DFT results

LC-ωPBE gives a substitutional bromine impurity at the oxygen site (Br_O) (3-fold site) in orthorhombic copper germanate [Pmma, no. 51] (substituted fraction x = 1/18) (remark: not the ground state; doubtful) a theoretical largest energy gap near the Fermi level of 4.721 eV. In experiments on undoped CuGeO3 (orthorhombic chain germanate, Pmma), the band gap is 3.5 eV (optical absorption).
r2SCAN gives the (11-20) surface of MgHf2C [R3m] (4.9 Å film) a mean nearest-neighbour distance of 2.387 Å, a slab thickness between the outermost nuclei of 3.143 Å and a minimum distance between any two atoms of 2.122 Å.